PBE+D3 run on ordered Cd0.5Hg0.5Te [P-4m2] finished: excess enthalpy over a mechanical mixture of F-43m CdTe and F-43m HgTe = 5.010 meV atom⁻¹
DFT (PBE) run on orthorhombic GeS (remark: doubtful) finished: harmonic average of the effective mass of holes over crystal directions = 0.499 m0 [measured: hole mass = 2.44 m_e (orthorhombic layered, along c, 77 K, ARPES)]
WC run on GeSb2Te4, sheet (remark: doubtful) finished: E_vac − E_VBM = 4.37 eV
DFT (PBE) run on Ta5Ge3 [I4/mcm], arsenic-on-germanium substitution (AsGe) (10-fold site), x_As = 16.7% finished: density of states N(E) averaged over approximately EF ± 0.4 eV = 0.446 states/eV per atom
LDA (VWN) run on L10 FePt(110), d_slab = 9.5 Å (remark: doubtful) finished: spin polarization near the Fermi level = -45.74 %
r2SCAN meta-GGA run on NbAs [I41md] finished: a = 3.458 angstrom, c lattice constant = 11.75 angstrom [measured: a = 3.449, c = 11.665 Å]
DFT (PBE) run on RuO2 [P42/mnm] finished: density of states N(E) averaged over approximately EF ± 0.2 eV = 0.574 states/eV per atom
HSE06 hybrid DFT run on WVS2Se2 [P3m1], As substituting for S (next to 3 W), 12.5% As finished: net spin magnetic moment per cell = 4.694 Bohr magnetons, maximum atom-resolved spin moment = 1.059 Bohr magnetons
DFT (PBE) run on NiCuAl2 [P4/mmm], (110) surface, 6.2 Å film finished: density of states N(E) averaged over approximately EF ± 0.2 eV = 0.427 states/eV per atom
DFT (PBE) run on AgAl6 [C2/m], copper-on-silver substitution (CuAg), 1 of 4 replaced (remark: doubtful: it includes the strain energy of another functional's geometry) finished: energy of substitution = -0.21 eV
DFT (PBEsol) run on B19′ NiTi(010), d_slab = 9.9 Å finished: average distance from each atom to its closest neighbor = 2.434 angstrom, slab thickness between the outermost nuclei = 7.821 angstrom, smallest interatomic separation = 2.405 angstrom
DFT (PBEsol) run on CoSe(11-20) [P63/mmc], d_slab = 8.9 Å finished: workfunction = 4.84 eV
r2SCAN meta-GGA run on ordered GaTe0.5Se0.5 [R3m], sheet, 1-layer slab (remark: doubtful) finished: electron affinity = 3.64 eV
PBE0@PBE run on MgPbO2 [P4mm], sheet, 1-layer slab finished: calculated band gap = 3.82 eV
MS2 run on rock-salt TaC [Fm-3m], (001) surface, 8.9 Å film (remark: doubtful: it includes the strain energy of another functional's geometry) finished: surface energy γ = 1.78 J/m2 [measured: TaC (phase not stated): mean surface energy = 1.29 J/m² (1373 K)]
rVV10 run on WMoO6 [Amm2] finished: average volume per atom = 12.8 Å^3/atom
DFT-LDA run on ordered Si0.5Ge0.5 [P63/mmc], neutral vacancy on the germanium sublattice (VGe), 32-site supercell, μ_Ge at the Ge-rich limit (remark: doubtful: it includes the strain energy of another functional's geometry) finished: defect formation enthalpy ΔHf = 3.24 eV
DFT (PBE) run on InSb3Se4S2, sheet (remark: doubtful) finished: E_vac − E_VBM = 5.21 eV
DFT-LDA run on D019 ZrNi3 [P63/mmc], neutral Ni vacancy, 24-atom cell, Ni-rich (remark: doubtful: it includes the strain energy of another functional's geometry) finished: defect formation enthalpy ΔHf = 1.96 eV
RPBE+D3 run on LiGaO2(110) [P4/mmm], d_slab = 6.4 Å (remark: doubtful: it includes the strain energy of another functional's geometry) finished: surface energy γ = 0.77 J/m2
DFT (PBE) run on HfZrC2 [R-3m], (10-10) surface, 4.7 Å film finished: density of states N(E) averaged over approximately EF ± 0.2 eV = 0.838 states/eV per atom
DFT (PBEsol) run on zinc blende AlP, neutral lithium interstitial (Li_i), 32-site supercell, μ_P at the P-rich limit finished: defect formation enthalpy ΔHf = 0.27 eV
PBE+D3(BJ) run on AuBr [P42/ncm], cadmium-on-gold substitution (CdAu), biaxial ε∥ = +1.2% on (001), 6.25% Cd finished: a = 4.256 angstrom, c lattice constant = 12.34 angstrom, mean distance between the dopant and its 2 nearest neighbours = 2.877 angstrom, change in average atomic volume = 1.538 %
DFT (PBE) run on L12 Au3Cu finished: density of states N(E) averaged over approximately EF ± 0.2 eV = 0.307 states/eV per atom
DFT (PBEsol) run on ordered Si0.625Ge0.375 [P1], neutral vacancy on the germanium sublattice (VGe) (site 3 of 3), 32-site supercell, μ_Ge at the Ge-rich limit finished: defect formation enthalpy ΔHf = 2.78 eV
revPBE run on TaPtS3Te, sheet (remark: doubtful) finished: workfunction = 4.94 eV
SevenNet-0+D3(BJ) (machine-learned potential) run on ordered Zr0.25Ti0.75S2 [Cm] finished: highest phonon frequency at q = 0 for the cell used in the calculation = 406.3 cm⁻¹
MACE-MPA-0 (machine-learned potential) run on wolframite-type ScTaO4, neutral vacancy on the scandium sublattice (VSc), 24-atom supercell, referenced to the pure elements finished: defect formation enthalpy ΔHf = 13.92 eV
DFT (PBE) run on cubic diamond (C), (111)-oriented surface, H-terminated 22.7 Å slab finished: slab thickness between the outermost non-H nuclei = 21.11 angstrom, shortest distance between non-H atoms = 1.538 angstrom
r2SCAN+rVV10 run on MnZnCl4 [C2/m], sheet, 1-layer slab finished: electron affinity = 3.98 eV
SevenNet-l3i5 (machine-learned potential) run on NbSiC2 [P63mc], neutral oxygen interstitial (O_i), 32-atom supercell, referenced to the pure elements finished: defect formation enthalpy ΔHf = 0.21 eV
DFT-LDA run on Ti6C5N [C2/m] finished: density of states N(E) averaged over approximately EF ± 0.4 eV = 0.199 states/eV per atom, modulus of rigidity (Hill average) = 214.6 GPa, Hill-averaged Young's modulus = 516.5 GPa